Simulation summary

Calculations on a two-dimensional crystal of SnSSe (strained +4.8% along both in-plane axes) with PBE+D3(BJ) (remark: doubtful) yield an ionization energy of 6.43 eV.

With PBE0@PBE, we obtain for Cd2ZnS2Se in #119 (+0.5% (001) biaxial strain) a calculated E_gap of 2.73 eV.

Calculations on GeSi11 in #115 with WC yield a calculated smallest direct gap of 0.562 eV.

Calculations on MgZnSSe in #156 (fixed CdZnSSe cell) with HSE06@PBE yield a calculated E_gap of 2.58 eV.

With PBE+D3(BJ), we obtain for NbWS4 in #187 an average volume per atom of 18.0 Å3/atom.

Calculations on Ba2LaRuO6 in #148 with PBEsol yield an average volume per atom of 15.4 Å3/atom. When Ba2LaRuO6 (P-1) is measured, the volume is 15.59 Å³/atom (diffraction).

With LDA, we obtain for Zr3Ti3Hg2 in R32 (-1% biaxial strain in the (10-10) plane) an average volume per atom of 18.3 Å3/atom.

Calculations on SiSn in P3m1 with PBEsol yield a unit-cell parameter a of 4.204 Å, a c lattice constant of 10.49 Å, a crystallographic density D_x of 4.553 g/cm^3, a mean nearest-neighbour distance of 2.517 Å, a shortest Si nearest-neighbour distance of 2.351 Å and a maximum first-shell bond length around silicon of 2.588 Å.